{"formula": "Sn2ZrTiO6", "sg": "R3m", "xc": "LAK", "remark": "doubtful", "effective mass of electrons [m_0]": 1.47}
{"formula": "In2NAs", "sg": "P-4m2", "xc": "DFT (PBEsol)", "V/N [Å³ per atom]": 21.0}
{"formula": "Cs2SnI6 double perovskite", "case": "under uniaxial strain of +2% in the [001] direction", "xc": "DFT (PBE)", "theoretical direct band gap [eV]": 0.229}
{"formula": "YInGaN3", "sg": "C2/m", "case": "in the unit cell of YInAlN3", "xc": "DFT (PBE)", "hole effective mass m_h* harmonically averaged over directions [m_0]": 0.645}
{"formula": "Ti3AlN4", "sg": "Pm-3m", "xc": "DFT (PBE)", "crystallographic density D_x [g/cm3]": 5.004, "avg. NN distance r_NN [Å]": 2.110, "lattice constant a [Å]": 4.221, "average distance from the Al site to its 6 nearest neighbors [Å]": 2.110}
{"formula": "LiZnPS4", "sg": "I-4", "case": "biaxially strained by -1.5% in the (001) plane", "xc": "DFT (PBEsol)", "V/N [Å³ per atom]": 20.6, "measured": "unstrained LiZnPS4 (I-4): volume = 20.96 Å³/atom (diffraction)"}
{"formula": "ScLaBiFeO6", "sg": "R3", "case": "+2.4% biaxial strain in the (0001) plane, other dimensions held", "xc": "mBJ", "maximum spin magnetic moment on a single atom [μB]": 4.100}
{"formula": "SnGe3O8", "sg": "C2/m", "case": "on the lattice of SnSi3O8", "xc": "HSEsol", "theoretical band gap [eV]": 4.77}
{"formula": "ScCu2InO4", "sg": "P-3m1", "xc": "DFT (PBE)", "lattice constant a [Å]": 3.299, "c [Å]": 11.55, "crystallographic density D_x [g/cm3]": 5.352, "avg. NN distance r_NN [Å]": 1.922}
{"formula": "β′-MgAg", "xc": "PW91", "V/N [Å³ per atom]": 18.4, "measured": "volume = 16.85 Å³/atom (diffraction)"}
{"formula": "TiO", "sg": "Fm-3m", "xc": "MACE-MPA-0 (machine-learned potential)", "V/N [Å³ per atom]": 9.7, "measured": "volume = 9.11 Å³/atom (diffraction)"}
{"formula": "SrHfRu4Si4", "sg": "C2/m", "case": "biaxially strained by -0.8% in the (010) plane", "xc": "DFT (PBEsol)", "DOS within ~0.2 eV of E_F [states/eV per atom]": 0.487, "energy relative to the unstrained structure [meV per atom]": 1.775, "direction-averaged in-plane stress σ_ip (positive for tension) [GPa]": -2.131}
{"formula": "ordered GaTe0.5Se0.5", "sg": "P-3m1", "case": "under uniaxial strain of -3.6% in the [0001] direction", "xc": "PBE+D3(BJ)", "remark": "doubtful: the gap is so narrow that the bands may be crossed or inverted", "theoretical direct band gap [eV]": 0.124, "measured": "GaTe0.5Se0.5 (alloy, monoclinic, C2/m): band gap = 1.8 eV (nanostructure, photoluminescence)"}
{"formula": "ZrRuSi", "sg": "P-62m", "xc": "DFT (PBEsol)", "V/N [Å³ per atom]": 15.6, "measured": "volume = 15.78 Å³/atom (diffraction)"}
{"formula": "TiNbRu2", "sg": "Fm-3m", "case": "at 10 GPa", "xc": "DFT (PBE)", "frequency of the lowest Γ-point optical mode (negative values denote imaginary frequencies) [1/cm]": 189.5}
{"formula": "ThPd", "sg": "Pnma", "case": "+1.5% biaxial strain in the (001) plane", "xc": "DFT (PBEsol)", "V/N [Å³ per atom]": 23.7, "measured": "unstrained ThPd (Pnma): volume = 24.25 Å³/atom (diffraction)"}
{"formula": "Sn2GeC", "sg": "P3m1", "xc": "PBE+SOC", "DOS within ~0.2 eV of E_F [states/eV per atom]": 0.171}
{"formula": "Na2PdC2", "sg": "P-3m1", "case": "biaxially strained by -2% in the (0001) plane", "xc": "DFT (PBEsol)", "remark": "without LO-TO splitting", "highest optical phonon frequency at Γ [1/cm]": 1849, "measured": "unstrained Na2PdC2 (P-3m1): highest zone-centre phonon = 1862 cm⁻¹ (powder, Raman)"}
{"formula": "In6AlPAs6", "sg": "Cm", "case": "+2% biaxial strain in the (010) plane", "xc": "r2SCAN meta-GGA", "lattice constant a [Å]": 14.38, "lattice parameter b [Å]": 4.196, "c [Å]": 13.01, "crystallographic density D_x [g/cm3]": 5.083, "avg. NN distance r_NN [Å]": 2.596, "minimum distance from As to its nearest neighbors [Å]": 2.504}
{"formula": "KCaCO3F", "sg": "P-6m2", "case": "biaxially strained by -2% in the (0001) plane", "xc": "PET-MAD-S 1.6 (machine-learned potential)", "energy relative to the unstrained structure [meV per atom]": 5.133, "direction-averaged in-plane stress σ_ip (positive for tension) [GPa]": -3.047}
{"formula": "4H-SiC", "case": "initial structure: P63mc, variant 1", "xc": "optB88-vdW", "remark": "doubtful: it includes the strain energy of another functional's geometry", "energy relative to the R3m phase [meV per atom]": 0.57}
{"formula": "W2Mo2S7Se", "sg": "Pm", "xc": "rev-vdW-DF2", "remark": "doubtful: it includes the strain energy of another functional's geometry", "enthalpy of formation [eV/atom]": -0.97}
{"formula": "ordered Ta0.5Nb0.5P", "sg": "Imm2", "xc": "revPBE", "V/N [Å³ per atom]": 16.1}
{"formula": "c-BN", "case": "biaxially strained by +2% in the (001) plane", "xc": "CHGNet 0.3.0 (machine-learned potential)", "energy relative to the unstrained structure [meV per atom]": 7.029, "direction-averaged in-plane stress σ_ip (positive for tension) [GPa]": 9.240}